Simulation summary

Formula & Symmetry & Method & Volume per atom [Å^3/atom] & experiment \\
\hline
Sb2O5 & C2/c & r²SCAN & 11.5 & volume 11.37 Å³/atom (diffraction) \\
Ba3P3O10Cl & Pca21, no. 29 & HSE06+D3 & 16.2 & volume 16.64 Å³/atom (293 K, diffraction) \\